First-principles data

Zr2VC3 (I4/mmm), on the lattice of Zr2TiC3 by r2SCAN+rVV10 -> average DOS within approximately ±0.2 eV of the Fermi level 0.392 states/eV per atom
In2Te (R-3m), at 4 GPa by HSE06 hybrid DFT -> average DOS within approximately ±0.2 eV of the Fermi level 0.337 states/eV per atom
cubic TiCoRuCu (F-43m) by MACE-MPA-0 (machine-learned potential) (remark: without LO-TO splitting) -> ω<sub>max</sub>(Γ) 207 1/cm
cubic NbZrMo<sub>4</sub> (F-43m) by HSE06 hybrid DFT -> theoretical band gap 0.00 eV
tetragonal Zr<sub>2</sub>AgGa (P4/mmm) by DFT (PBEsol) -> formation energy -0.36 eV/atom
rhombohedral LaNiZnGe (R3m) by r2SCAN+rVV10 -> ρ<sub>0λ</sub> within the basal plane 12.92 10⁻¹⁶ Ω m², ρλ figure of merit for c-axis transport 18.49 10⁻¹⁶ Ω m²
tetragonal CaCo<sub>2</sub>Si<sub>2</sub> (I4/mmm), uniaxial strain ε = +1% along [110] by BEEF-vdW -> theoretical band gap 0.00 eV
hexagonal CaYPd<sub>4</sub>Mg<sub>2</sub> (P-6m2) by DFT (PBEsol) -> average DOS within approximately ±0.2 eV of the Fermi level 0.413 states/eV per atom, G<sub>VRH</sub> 32.34 GPa, Hill-averaged Young's modulus 85.54 GPa, elastic stiffness constant C<sub>11</sub> 128.7 GPa, elastic stiffness constant C<sub>12</sub> 63.61 GPa, elastic stiffness constant C<sub>13</sub> 56.87 GPa
Li2TlP (Fm-3m) by MACE-MPA-0 (machine-learned potential) -> minimum optical phonon frequency ω<sub>min</sub> at the Γ point (imaginary modes negative) 85.68 1/cm
orthorhombic MgZn<sub>2</sub>Se<sub>2</sub>Te (Imm2) by HSE06 hybrid DFT (remark: without LO-TO splitting) -> ω<sub>max</sub>(Γ) 279 1/cm
rhombohedral Al<sub>5</sub>N<sub>2</sub>P<sub>2</sub>Sb (R3m), uniaxial strain ε = +2.25% along [11-20] by r2SCAN meta-GGA (remark: without LO-TO splitting) -> ω<sub>max</sub>(Γ) 724 1/cm
tetragonal CaPt<sub>3</sub>B (P4mm) by DFT (PBEsol) -> average DOS within approximately ±0.2 eV of the Fermi level 0.330 states/eV per atom, G<sub>VRH</sub> 36.56 GPa, Hill-averaged Young's modulus 102.7 GPa, elastic stiffness constant C<sub>11</sub> 249.9 GPa, elastic stiffness constant C<sub>12</sub> 143.7 GPa, elastic stiffness constant C<sub>13</sub> 144.3 GPa
cubic MgCaScIn (F-43m) by HSE06 hybrid DFT -> atomic volume 25.4 Å3/atom
tetragonal YZnGa<sub>5</sub> (P4/mmm) by HSE06 hybrid DFT -> theoretical band gap 0.00 eV
orthorhombic ordered GeSe<sub>0.5</sub>S<sub>0.5</sub> (Pmc2<sub>1</sub>) by r2SCAN+rVV10 -> atomic volume 22.4 Å3/atom
In3B2NAs4 (R3m) by HISS -> average DOS within approximately ±0.2 eV of the Fermi level 0.049 states/eV per atom
Na2BaPtO4 (I-4m2, No. 119) by r2SCAN+D3(BJ)-ATM -> formation energy -1.61 eV/atom
monoclinic Sr<sub>2</sub>Au<sub>4</sub>ZnAgAl<sub>4</sub> (C2/m), at p = 2 GPa by r2SCAN meta-GGA -> distance from Al to its farthest first-shell neighbor 2.831 Å, ΔV/V<sub>0</sub> -2.588 %
monoclinic Hf<sub>4</sub>NbMoC<sub>6</sub> (C2/m) by DFT (PBEsol) -> minimum optical phonon frequency ω<sub>min</sub> at the Γ point (imaginary modes negative) 110.8 1/cm
cubic LuF<sub>3</sub> (Pm-3m), optimized from Pm-3m input geometry by r2SCAN+D3(BJ)-ATM -> atomic volume 19.3 Å3/atom
YNi3ZnAl (P2/m) by DFT (PBEsol) -> minimum optical phonon frequency ω<sub>min</sub> at the Γ point (imaginary modes negative) 90.53 1/cm, electron-phonon coupling constant λ 0.266, electron mean free path at 300 K 8.527 nm
monoclinic Cs<sub>2</sub>Rb<sub>3</sub>LiF<sub>6</sub> (C2) by PET-MAD-S 1.6 (machine-learned potential) -> minimum optical phonon frequency ω<sub>min</sub> at the Γ point (imaginary modes negative) -112.2 1/cm
monoclinic Cu<sub>3</sub>Sn<sub>4</sub> (C2/m) by DFT-LDA (remark: doubtful: it includes the strain energy of another functional's geometry) -> formation energy -0.01 eV/atom
rhombohedral NaTi<sub>2</sub>BiO<sub>6</sub> (R3) by r2SCAN+D3(BJ)-ATM -> minimum optical phonon frequency ω<sub>min</sub> at the Γ point (imaginary modes negative) 96.64 1/cm, direction-averaged optical dielectric constant 5.973, isotropically averaged refractive index n(λ → ∞) 2.444, optical anisotropy Δn (n<sub>e</sub> − n<sub>o</sub>) -0.204 [experimental value: NaTi2BiO6 (alloy, R3c): refractive index 2.321 (film, transmission fringes)]